Simulation summary

r2SCAN predicts that Cs<sub>2</sub>ThCl<sub>4</sub>IBr (Cm) has a lowest optical phonon frequency at Γ (imaginary shown as negative) of 21.76 cm^-1.
WC gives ordered Si<sub>1.5</sub>Ge<sub>1.5</sub>N<sub>4</sub> (Cc) (remark: doubtful: it includes the strain energy of another functional's geometry) a ΔH<sub>f</sub> of -0.64 eV atom⁻¹.
r2SCAN gives ordered PbZr<sub>0.5</sub>Hf<sub>0.5</sub>O<sub>3</sub> (R3m) (remark: without LO-TO splitting) a top zone-centre optical mode of 805 cm^-1.
r2SCAN predicts that Ti<sub>3</sub>TaN (titanium tantalum nitride) (Pm-3m) has an average volume per atom of 14.4 Å³/atom.
MS-B86bl predicts that NbPt2Al (P4/mmm) has a ΔH<sub>f</sub> of -0.90 eV atom⁻¹.
SOGGA11 predicts that In7PSb6 (I-4m2) has an average volume per atom of 34.4 Å³/atom.
DD-RSH-CAM gives bixbyite gallium oxide a computed min. direct gap of 5.949 eV. Experiment gives Ga2O3 (β, C2/m) a smallest direct gap of 4.9 eV (ARPES).
r2SCAN+D3(BJ) gives Al2 Br1 Cl1 Te2 (#8) a m<sub>e</sub>* of 0.35 mₑ.
HSE06 gives LiAg<sub>2</sub>SbS<sub>4</sub> (I-4) (+1% [110] uniaxial strain, lateral dimensions fixed) a computed min. direct gap of 1.972 eV, an energy relative to the unstrained structure of 0.470 meV per atom and a uniaxial tensile stress (negative in compression) of 0.646 GPa.
PBEsol gives In3AlSb3As (Pmm2) a Debye temperature from elastic wave velocities of 216.4 K.
r2SCAN predicts that Cd<sub>3</sub>PFI<sub>2</sub> (Pm) has a m<sub>e</sub>* of 0.21 mₑ.
r2SCAN gives AuInPd2 (Pmm2) an average volume per atom of 16.9 Å³/atom.
PBEsol+D3(BJ) gives Sb3GaS3Se3 (R3) a ΔH<sub>f</sub> of -0.28 eV atom⁻¹.
HSE06 gives hexagonal diamond silicon (P6<sub>3</sub>/mmc) (+1% equibiaxial strain in (11-20)) an average volume per atom of 20.4 Å³/atom. Experimentally, unstrained Si (Fd-3m) has a volume of 20.02 Å³/atom (298 K, diffraction).
PET-OMat-S (machine-learned potential) gives Ru<sub>3</sub>Mo<sub>3</sub>N<sub>4</sub> (ruthenium molybdenum nitride) (P4mm) a ΔH<sub>f</sub> of 0.17 eV atom⁻¹.
SevenNet-l3i5 (machine-learned potential) predicts that PbRu<sub>2</sub>O<sub>6</sub> (lead ruthenium oxide) (P-31m) (remark: without LO-TO splitting) has a top zone-centre optical mode of 550 cm^-1.
r2SCAN gives Na<sub>2</sub>NiZnO<sub>4</sub> (sodium nickel zinc oxide) (P2/m) (+2.4% [100] uniaxial strain, lateral dimensions fixed) a mean nearest-neighbour (NN) spacing of 2.047 Å, a minimum distance from Ni to its nearest neighbors of 1.928 Å and a longest Ni–X distance (X = first-shell neighbor) of 1.929 Å.
PBEsol gives Na<sub>2</sub>SnMg<sub>2</sub>Te<sub>4</sub> (sodium tin magnesium telluride) (C2/m) a m<sub>e</sub>* of 0.59 mₑ.
PBEsol gives CrAu5 (Cmmm) (-2.25% biaxial strain in the (001) plane) a computed band-gap energy of 0.00 eV.
PBEsol gives Rh<sub>2</sub>PdAuNi<sub>4</sub>Ge<sub>4</sub> (I4mm) a v<sub>L</sub> (polycrystal) of 4.996 km s⁻¹, a v<sub>t</sub> (polycrystal) of 2.239 km s⁻¹ and a Debye temperature from elastic wave velocities of 317.8 K.
r2SCAN+SOC predicts that Cu<sub>3</sub>P<sub>2</sub> (copper(II) phosphide) (P-4m2) has a ΔH<sub>f</sub> of 0.05 eV atom⁻¹.
r2SCAN+SOC predicts that Ge3Sn6C (R3m) (at 6 GPa) has a mean density of states in a window of roughly ±0.2 eV centred on E<sub>F</sub> of 0.131 states/eV per atom.
HSE06+D3 gives 1T-HfS2 (P-3m1) (at 2 GPa) a lowest optical phonon frequency at Γ (imaginary shown as negative) of 165.6 cm^-1.
r2SCAN gives CsCl-type RhIn (Pm-3m) (-2% equibiaxial strain in (001)) (remark: without LO-TO splitting) a top zone-centre optical mode of 182 cm^-1.